Simulation summary

Compound	Symmetry	System	Functional	Result	experimental value
Sr2NbTiO6	P4/mmm	-	MACE-MPA-0 (machine-learned potential)	softest optical mode frequency at q = 0 (negative if unstable) -71.10 cm^-1	-
cubic ThO2	-	-1% isotropic strain within the (001) plane	PBEsol+D3(BJ)-ATM	softest optical mode frequency at q = 0 (negative if unstable) 301.9 cm^-1; direction-averaged optical dielectric constant 4.928; orientationally averaged refractive index in the long-wavelength limit 2.220; signed birefringence (nε − nω) 0.019	unstrained ThO2 (Fm-3m): electronic permittivity 4.7 (295 K, infrared ellipsometry), refractive index 2.17 (at 589 nm)
Pd8Ta3Si	P-6m2	-	SevenNet-0 (machine-learned potential)	softest optical mode frequency at q = 0 (negative if unstable) -53.91 cm^-1	-
Al1 In1 O3	R3m, rhombohedral	-	MACE-MPA-0+D3(BJ) (machine-learned potential)	softest optical mode frequency at q = 0 (negative if unstable) 60.43 cm^-1	-
ordered MoSe1.5Te0.5	P3m1, trigonal	-1% isotropic strain within the (0001) plane	PBE+D3(BJ)	softest optical mode frequency at q = 0 (negative if unstable) 30.94 cm^-1	-
C1 Hf1 N2 Ti2	P3m1, trigonal	-	SevenNet-l3i5 (machine-learned potential)	softest optical mode frequency at q = 0 (negative if unstable) 129.2 cm^-1	-
C4 Nb2 Ta1 Ti1	P2/m, monoclinic	-	PET-OMat-S (machine-learned potential)	softest optical mode frequency at q = 0 (negative if unstable) 114.3 cm^-1	-
SiGe	P21/m	-	MACE-MPA-0 (machine-learned potential)	softest optical mode frequency at q = 0 (negative if unstable) 91.77 cm^-1	-
cubic SrCl2	-	+2% (001) biaxial strain, out-of-plane dimension fixed	DFT (PBEsol)	softest optical mode frequency at q = 0 (negative if unstable) 125.6 cm^-1; direction-averaged optical dielectric constant 2.957; orientationally averaged refractive index in the long-wavelength limit 1.720; signed birefringence (nε − nω) -0.004	unstrained SrCl2 (Fm-3m): refractive index 1.65 (at 589 nm); unstrained SrCl2 (fluorite, Fm-3m): electronic permittivity 2.72 (low temperature)
Al1 Ga1 In1 N3	Cm, monoclinic	-	SevenNet-0 (machine-learned potential)	softest optical mode frequency at q = 0 (negative if unstable) 91.22 cm^-1	-
Al4 As1 P2 Sb1	R3m, rhombohedral	-	MACE-MPA-0+D3(BJ) (machine-learned potential)	softest optical mode frequency at q = 0 (negative if unstable) 53.98 cm^-1	-
hcp Mg	P63/mmc	at 2 GPa	r2SCAN meta-GGA	softest optical mode frequency at q = 0 (negative if unstable) 140.9 cm^-1	-
sphalerite (ZnS)	-	+3.6% shear deformation between [001] and [110]	DFT (PBEsol)	softest optical mode frequency at q = 0 (negative if unstable) 275.2 cm^-1; direction-averaged optical dielectric constant 6.108; orientationally averaged refractive index in the long-wavelength limit 2.471	unstrained ZnS (sphalerite, F-43m): electronic permittivity 5.2; unstrained ZnS (β, F-43m): refractive index 2.36 (single crystal, at 600 nm)
MnFe3	Pm-3m	+0.5% biaxial strain in the (001) plane	MEAM (force field)	softest optical mode frequency at q = 0 (negative if unstable) 128.5 cm^-1	-
RuO2	P42/mnm	at 3 GPa	WC	softest optical mode frequency at q = 0 (negative if unstable) 162.8 cm^-1	-
Al1 As6 Ga2 In3	P31m, trigonal	-	r2SCAN meta-GGA	softest optical mode frequency at q = 0 (negative if unstable) 51.54 cm^-1	-
HfTaCN	P4/mmm	-	DFT (PBEsol)	softest optical mode frequency at q = 0 (negative if unstable) 147.0 cm^-1	-
wurtzite MgTe	-	+1.2% isotropic strain within the (0001) plane	DFT (PBEsol)	softest optical mode frequency at q = 0 (negative if unstable) 37.48 cm^-1; direction-averaged optical dielectric constant 5.577; orientationally averaged refractive index in the long-wavelength limit 2.362; signed birefringence (nε − nω) 0.028	-
Fe3 Pd1	P-6m2, hexagonal	-	EAM (force field)	softest optical mode frequency at q = 0 (negative if unstable) 65.27 cm^-1	-
ordered Cd0.5Hg0.5S	P3m1, trigonal	-2% strain applied along the [0001] axis	DFT (PBEsol)	softest optical mode frequency at q = 0 (negative if unstable) 31.00 cm^-1	-
Al3 C4 Ta2	P6_3/mmc, hexagonal	-	MACE-MPA-0 (machine-learned potential)	softest optical mode frequency at q = 0 (negative if unstable) 42.05 cm^-1	-
delafossite CuInO2	R-3m, rhombohedral	+2.25% isotropic strain within the (11-20) plane	PET-OMAD-S (machine-learned potential)	softest optical mode frequency at q = 0 (negative if unstable) 122.2 cm^-1	-
Ge1 Sb1 Sn2	Cm, monoclinic	-	PET-MAD-S 1.6 (machine-learned potential)	softest optical mode frequency at q = 0 (negative if unstable) 39.04 cm^-1	-
Nb1 O6 Pb2 Zr1	R3m, rhombohedral	-	MACE-MPA-0 (machine-learned potential)	softest optical mode frequency at q = 0 (negative if unstable) 41.80 cm^-1	-
Ti	P6/mmm	-	DFT (PBE)	softest optical mode frequency at q = 0 (negative if unstable) 136.0 cm^-1	-
ordered GaSe0.25S0.75	P3m1, trigonal	-	PBE+D3(BJ)	softest optical mode frequency at q = 0 (negative if unstable) 21.01 cm^-1; direction-averaged optical dielectric constant 6.846; orientationally averaged refractive index in the long-wavelength limit 2.616	-
Al1 Cu1 Pt1	F-43m, cubic	-	PET-OMat-S (machine-learned potential)	softest optical mode frequency at q = 0 (negative if unstable) 157.1 cm^-1	-
HfTiO4	Cmmm	-	MACE-MPA-0 (machine-learned potential)	softest optical mode frequency at q = 0 (negative if unstable) -188.2 cm^-1	-
Lu1 Rb1 Se2	R-3m, rhombohedral	+2.25% shear deformation between [11-20] and [1-100]	SevenNet-0 (machine-learned potential)	softest optical mode frequency at q = 0 (negative if unstable) 57.43 cm^-1	-
1T-PtSe2	P-3m1	-1% uniaxial strain along [0001]	rev-vdW-DF2	softest optical mode frequency at q = 0 (negative if unstable) 162.1 cm^-1	-
ordered GaSe0.5S0.5	P-6m2, hexagonal	-1.5% (0001) biaxial strain, out-of-plane dimension fixed	PET-OMat-S+D3(BJ) (machine-learned potential)	softest optical mode frequency at q = 0 (negative if unstable) 22.53 cm^-1	-
ordered Hf0.25Zr0.75O2	I-42m, tetragonal	pressure: 12 GPa	DFT (PBEsol)	softest optical mode frequency at q = 0 (negative if unstable) 123.0 cm^-1	-